Calculated properties

Compound  measured  Theory  r2SCAN Reuss-averaged bulk modulus at 300 K [GPa]
pseudobrookite-type magnesium dititanate  bulk modulus = 167 GPa (single crystal, high-pressure single-crystal X-ray diffraction to 8 GPa)  r2SCAN, Reuss's bound at 300 K  169.0